When AgAu₅Sn₄Sb₄ (space group P-1, triclinic) is calculated with DFT (r2SCAN), the electronic density of states near the Fermi level (within about 0.4 eV) is 0.391 states/eV per atom. We ran DFT (r2SCAN) on Ga4Al3Sb4As3 (space group R3m) and found that its ΔEf is -0.34 eV per atom. When PbZnS₂ (space group R-3m, rhombohedral) (at 1.5 GPa) is calculated with DFT (r2SCAN), the V/N is 20.6 A^3/atom. We ran DFT (PBEsol) on Co₃Fe₂Pt (space group P3m1, trigonal) (remark: without LO-TO splitting) and found that its maximum zone-center phonon frequency (no LO-TO splitting) is 299 1/cm. We ran DFT (PBEsol) on UBi₂O₆ (space group P-3m1, trigonal) and found that its lowest ω_opt(Γ) (< 0 if imaginary) is 55.52 1/cm, its average electronic part of the relative permittivity is 8.095 and its polarization-averaged long-wavelength refractive index is 2.845. When Li₇Mn₅O₁₂ (space group P2/m, monoclinic) (-3% biaxial strain in the (100) plane) is calculated with DFT (r2SCAN) (remark: doubtful: the run may have ended in a false, metastable or unconverged electronic or spin state), the total magnetic moment per atom is 0.66 μB/atom. When In₄AuSb₅ (space group R-3m, rhombohedral) is calculated with DFT (r2SCAN) (remark: doubtful), the electronic density of states near the Fermi level (within about 0.2 eV) is 0.503 states/eV per atom. When LaTiNi₂Ge₂ (space group P-3m1, trigonal) is calculated with DFT (r2SCAN), the V/N is 17.3 A^3/atom. We ran hybrid DFT (HSE06) on LaTiNbO₆ (space group P-31c, trigonal) and found that its theoretical VBM–CBM gap is 5.11 eV. When barium iron tantalate (space group P4/mmm, tetragonal) (-1.6% biaxial strain in the (001) plane) is calculated with r²SCAN+rVV10 (remark: not the ground state), the electronic density of states near the Fermi level (within about 0.2 eV) is 0.167 states/eV per atom, the spin polarization ratio near the Fermi energy is -72.25 % and the maximum atom-resolved spin moment is 3.918 μ_B. When Bi₄As₂Se₃ (space group P-3m1, trigonal) is calculated with LDA (VWN) (remark: doubtful: the gap is so narrow that the bands may be inverted), the directional harmonic mean hole mass ⟨1/mh*⟩⁻¹ is 0.405 mₑ. When Sc4BiTeSeS (space group P2/m) is calculated with PET-OMAD-S (machine-learned potential), the ΔEf is -1.40 eV per atom. We ran PET-OMat-S (machine-learned potential) on Rh₂ZnPtBi₈ (space group I4/mmm, tetragonal) and found that its ΔEf is -0.11 eV per atom. We ran rVV10 on AlGaTe₂ (space group Cm, monoclinic) and found that its lowest ω_opt(Γ) (< 0 if imaginary) is 45.64 1/cm. When MgMoN2 (space group P63mc) is calculated with PET-OMAD-S (machine-learned potential), the lowest ω_opt(Γ) (< 0 if imaginary) is -82.10 1/cm. We ran rSCAN on PbCa₂NP (space group P4/mmm, tetragonal) and found that its electronic density of states near the Fermi level (within about 0.2 eV) is 0.225 states/eV per atom. We ran PET-OMat-S+D3(BJ) (machine-learned potential) on GaAl₂As₃ (space group P3m1, trigonal) and found that its V/N is 22.8 A^3/atom. When SiSe2 (space group Ibam) (at 6 GPa) is calculated with HSE06+D3, the optical absorption threshold at 10 per micron is 3.764 eV, the R(589 nm) is 20.80 %, the n at 589 nm is 2.677, the extinction coefficient at 589 nm is 0.000, the n at 193 nm is 2.955 and the extinction coefficient at 193 nm is 1.875. When cadmium diarsenide (space group I4₁22, tetragonal) (+0.8% biaxial strain in the (100) plane) is calculated with DFT (r2SCAN) (remark: doubtful), the directional harmonic mean hole mass ⟨1/mh*⟩⁻¹ is 0.208 mₑ. In the lab, unstrained CdAs2 (I4122) shows a hole mass of 0.094 m_e (along c, cyclotron resonance). We ran DFT (PBEsol) on Zr₂AuAl (space group I4/mmm, tetragonal) and found that its electronic density of states near the Fermi level (within about 0.2 eV) is 0.954 states/eV per atom and its average band velocity magnitude at EF is 4.003 10⁵ m/s. When β-cristobalite SiO2 (space group I-42d) is calculated with PBEsol+D3(BJ), the c33 is 84.19 GPa, the c44 is 21.86 GPa, the ν_VRH is 0.078, the longitudinal acoustic velocity (polycrystalline average) is 5.175 km s⁻¹, the vt (polycrystal) is 3.500 km s⁻¹ and the Debye temperature from elastic constants is 467.4 K. Measurements on SiO2 (amorphous) find a longitudinal speed of sound of 5968 m/s (293 K, fused silica) and a Debye temperature of 494 K (from elastic constants, Spectrosil fused silica, sound velocities). Measurements on SiO2 (amorphous, fused quartz) find a transverse speed of sound of 3764 m/s, or 3.764 km/s. Measurements on SiO2 (amorphous, vitreous) find a Poisson's ratio of 0.17 (298 K). When Bi₂RuAlO₆ (space group R-3, rhombohedral) (+0.5% biaxial strain in the (0001) plane) is calculated with DFT (PBEsol), the theoretical VBM–CBM gap is 0.00 eV. When RbTlIn₂Cl₄ (space group P2/m, monoclinic) is calculated with hybrid DFT (HSE06), the theoretical smallest direct gap is 2.721 eV. We ran DFT (PBEsol) on K₂BaIrO₅ (space group Immm, orthorhombic) and found that its electronic density of states near the Fermi level (within about 0.2 eV) is 0.705 states/eV per atom. When InAsSSe₂ (space group P3m1, trigonal) is calculated with DFT (PBEsol) (remark: doubtful: it includes the strain energy of another functional's geometry), the ΔEf is -0.32 eV per atom. When Sb₂S₂Se (space group R-3m, rhombohedral) is calculated with HSEsol, the theoretical VBM–CBM gap is 0.81 eV. In the lab, Sb2S2Se (alloy, Pnma) shows a band gap of 1.42 eV (film, optical transmission). When Ce₂O₂S (space group P-3m1, trigonal) (+3% biaxial strain in the (0001) plane, other dimensions held) is calculated with DFT (PBEsol) (remark: doubtful: the average over energy may be far from the value at the Fermi level itself, and can even change the other way), the spin polarization ratio near the Fermi energy is 93.04 %. When MgCd2Y3Au2Ag (space group Amm2) (Amm2 order with 33% unlike pairs) is calculated with DFT (PBEsol), the ΔEf is -0.61 eV per atom. When trüstedtite (trinickel tetraselenide) (+1.5% biaxial strain in the (001) plane) is calculated with PBEsol+DMFT, the maximum dynamically screened moment of a d shell in the paramagnetic state is 0.130 μ_B, the largest equal-time local magnetic moment of any d shell is 1.095 μ_B and the quasiparticle mass renormalization is 1.306. When TaVGe (space group Imma) is calculated with DFT (r2SCAN), the electronic density of states near the Fermi level (within about 0.2 eV) is 0.646 states/eV per atom. We ran vdW-DF-cx on NbNiSi (space group P4/nmm, tetragonal) (remark: doubtful: it includes the strain energy of another functional's geometry) and found that its ΔEf is -0.71 eV per atom. When Cu₂InGaS₄ (space group I-42m, tetragonal) (at 1.5 GPa) is calculated with DFT (PBEsol), the directional harmonic mean hole mass ⟨1/mh*⟩⁻¹ is 0.219 mₑ.